Computed values

(010) Ga5PAs3Sb surface (space group Cm), 6.0 Å film / PBEsol / ionization potential: 4.98 eV
(11-20) Ca2H3Br surface (space group P-3m1), 11.6 Å film / MGGAC / ionization potential: 3.88 eV
strontium indium arsenide Sr3In2As4 (space group C2/m), (110) facet, 12.1 Å film / PBEsol / ionization potential: 3.68 eV
LiTiSi2O6 (space group C2/c), (001) surface, 5.0 Å film / r²SCAN / ionization potential: 5.87 eV
(010) Sr5N2S2 surface (space group C2/m), 7.3 Å film / HISS / ionization potential: 3.53 eV
caesium silver bismuth chloride (Cs2AgBiCl6) (space group I4/m), (100) facet, 15.1 Å film / HSE06 / ionization potential: 6.49 eV [lab value: Cs2AgBiCl6 (Fm-3m): ionisation energy = 6 eV (film, UPS)]
francium ruthenium fluoride FrRuF6 (space group R-3m), (11-20) facet, 4.1 Å film / r2SCAN+SOC / ionization potential: 7.85 eV
calcium lanthanum copper telluride CaLaCuTe3 (space group P2_1/m), (010) facet, 8.6 Å film / HSE03 / ionization potential: 5.08 eV
barium thorium antimonide BaThSb2 (space group R-3m), (11-20) facet, 9.2 Å film / HISS / ionization potential: 3.96 eV
lithium silver carbide LiAgC2 (space group P-6m2), (11-20) facet, 7.5 Å film / LDA / ionization potential: 7.00 eV
calcium fluorotitanate (CaTiF6) (space group Fm-3m), (001) facet, 12.3 Å film / HSE06 / ionization potential: 10.86 eV
gallium aluminum nitride GaAl2N3 (space group I-4m2), (100) facet, 6.3 Å film / TM / ionization potential: 5.73 eV
calcium diiodide (CaI2), I-site Br in a sheet, 1 in 24 / PBEsol / ionization potential: 6.69 eV
(10-10) beta-triberyllium dinitride surface, 4.9 Å film / r2SCAN+D3(BJ)-ATM / ionization potential: 5.20 eV
(010) Pb4SnS3Se2 surface (space group Imm2), 11.9 Å film / r²SCAN / ionization potential: 4.45 eV
GaTaO4 (space group C2/m), (001) surface, 6.4 Å film / SOGGA / ionization potential: 6.85 eV
(11-20) Pb2SnSeTe2 surface (space group P3m1), 11.1 Å film / PBEsol / ionization potential: 4.52 eV
(101) LaZnPO surface (space group P4/nmm), 7.3 Å film / r²SCAN / ionization potential: 3.00 eV
TiVO4 (space group I41md), (110) surface, 11.4 Å film / HISS / ionization potential: 7.44 eV
barium fluosilicate (BaSiF6) (space group Fm-3m), (110) facet, 12.1 Å film / HSE12+SOC / ionization potential: 9.55 eV
lithium copper chloride Li3CuCl4 (space group R3m), (11-20) facet, 9.5 Å film / HSE06 / ionization potential: 6.14 eV
Hf2PtS3Se3 (space group Cm), atomically thin sheet, 2 layers / r2SCAN+rVV10 (remark: doubtful) / ionization potential: 5.98 eV
lithium strontium phosphide LiSrP (space group P6_3/mmc), (11-20) facet, 10.9 Å film / PBEsol / ionization potential: 3.38 eV
BaInAlTe4 (space group P4/nbm), (100) surface, 12.8 Å film / HSE06 / ionization potential: 5.96 eV